Computed values

Crystal & Symmetry & System & Method & Remark & Result & measured \\
\hline
rock-salt radium oxide & - & - & DFT-r2SCAN & - & bulk modulus B 68 GPa & - \\
NaAg3Sc4S8 & R-3m, #166 & - & DFT-r2SCAN & - & V/N 19.5 Å3/atom & - \\
Hf4N3F2 & P-3m1 & - & Meep, on r2SCAN+D4 & - & polarization extinction ratio (PER) of the wire grid at 193 nm 26.0 dB; WGP transmission T (λ = 193 nm) 33 % & - \\
Co2Be6B & P-62m, #189 & - & DFT-r2SCAN & the magnetic order is undecided & maximum local magnetic moment 1.12 Bohr magnetons; μ_0M_s 0.00 T; abs(P(EF)) 0.00 %; ferromagnetic stabilization energy relative to the lowest competing magnetic order 0.0 meV per magnetic atom & - \\
CaSnWO6 & P312, #149 & wavelength: 193, thickness: 2000, diameter: 80, bias: 5, gap: HSE06, bands: semilocal & a photodiode's simulation (drift-diffusion, with HSE06's gap and AMSET on r2SCAN's bands) & - & photodiode f_3dB 1.47 GHz; photodiode quantum efficiency (QE) at 193 nm 100 %; bandwidth-efficiency product 1.47 GHz; saturation current density J_sat 182.4 A/cm² & - \\
NaIn3S5 & Pbam, #55 & - & DFT-r2SCAN & - & ΔHf -0.91 eV per atom & - \\
ordered SnSe0.5S0.5 & Pmn21, #31 & - & DFT-r2SCAN & - & shear elastic modulus 17 GPa; Young's modulus of elasticity 41 GPa & - \\
AgCrP2S6 (silver chromium thiophosphate) & P-31c, #163 & - & DFT-HSE06 & - & calculated bandgap energy 1.95 eV & AgCrP2S6 (P2/c): optical gap 1.32 eV (300 K, absorption onset from transmission and reflection) \\
Pb2TiSnO6 & R3, #146 & - & DD-r2SCANH with spin-orbit coupling & - & Eg^dir − Eg (DD-r2SCANH) 0.01 eV & - \\
CsRb8AuO & Cmcm, #63 & wavelength: 633, thickness: 10 & DFT-r2SCAN & - & polarization contrast in reflectance at 633 nm 21 points; average 400–700 nm optical absorption per particle volume for a small spherical nanoparticle in water 19.4 μm² per μm³; average 700–1350 nm optical absorption per particle volume for a small spherical nanoparticle in water 49.9 μm² per μm³; mean interband contribution to Im ε between 800 and 2500 nm 6.5 & - \\
orthorhombic zinc germanium nitride & Pna21, #33 & (210)-oriented surface & DFT-r2SCAN & may be polar & surface energy γ 1.97 J m⁻² & - \\
Fe8Co3Pt & I4/mmm & - & DFT-r2SCAN & - & maximum local magnetic moment 3.09 Bohr magnetons; μ_0M_s 2.32 T; abs(P(EF)) 11 %; ferromagnetic stabilization energy relative to the lowest competing magnetic order 83 meV per magnetic atom & - \\
BiV3O9 & C2221, #20 & - & DFT-r2SCAN & - & optical dielectric constant calculated with r2SCAN 4.41 & - \\
Pt2TiO6 & P42/mnm & - & r2SCAN+U, quasi-harmonic to first order & - & Grüneisen γ (r²SCAN+U, 300 K) 0.89; r2SCAN+U thermal pressure coefficient at 300 K 2.43 MPa/K; coefficient of linear thermal expansion (CLTE) in the a direction at 300 K calculated with r²SCAN+U 3.8 ppm/°C; axial thermal expansivity αb (r²SCAN+U, T = 300 K) 3.8 ppm/°C; c-axis thermal expansion coefficient at 300 K (r2SCAN+U) 2.2 ppm/°C & - \\
Cd2AsBr & I-42d, #122 & - & r2SCAN+rVV10 & - & ρ 5.15 g/cm3; energy relative to the most stable decomposition products 48 meV per atom; cohesive energy Ec 2.24 eV per atom & - \\
Cs2Pt (cesium platinide) & P63/mmc, #194 & - & HSE06+D3 & - & total magnetic moment per atom 0.00 Bohr magnetons per atom & - \\
Li2PdSn & F-43m, #216 & spin-orbit: if heavy & the bands' velocities (r2SCAN, with PBEsol's spin-orbit correction) & - & r²SCAN intraband plasma frequency with spin-orbit coupling correction, if any 7.27 eV & - \\
β′-Mg9Si5 & - & - & DFT-r2SCAN & - & ΔHf -0.13 eV per atom & - \\
BF3 & R-3c & - & HSE06+D3 & - & total magnetic moment per atom 0.00 Bohr magnetons per atom & - \\
Cu3AgP8 & P1, #1 & (100)-oriented surface & DFT-r2SCAN & - & surface energy γ 0.45 J m⁻² & - \\
SnTe (tin telluride) & Pnma, #62 & temperature: 600, bands: hse06, carriers: electrons, doping: 19 & strained cells' stresses (r2SCAN+rVV10) & - & longitudinal modulus used as AMSET input 46 GPa & - \\
LuSc6Se8 & Fm-3m, #225 & - & DFT-r2SCAN & - & shear elastic modulus 50 GPa; Young's modulus of elasticity 123 GPa & - \\
Zn3BeSe4 & I-42m, #121 & temperature: 300 & DFT-r2SCAN & - & largest principal value of the r2SCAN BTE lattice thermal conductivity tensor at 300 K 15.48 W m-1 K-1; average LTC at 300 K excluding isotope scattering, from r2SCAN Boltzmann transport calculations 16.23 W m-1 K-1; four-phonon scattering rate of heat-carrying phonons normalized to their total rate at 300 K (Boltzmann equation, r2SCAN functional) 12.7 %; phonon mean free path at 50% cumulative lattice thermal conductivity at 300 K (BTE, r2SCAN) 159.6 nm; lattice contribution to the thermal conductivity along a at 300 K (Boltzmann transport, r2SCAN functional) 15.48 W m-1 K-1; BTE-calculated b-direction phonon thermal conductivity κph at 300 K in r2SCAN 15.48 W m-1 K-1 & - \\
La2O2(O2) & Immm, #71 & - & DFT-r2SCAN & without LO-TO splitting & highest phonon wavenumber at q = 0 (without LO–TO splitting) 868 cm⁻¹ & - \\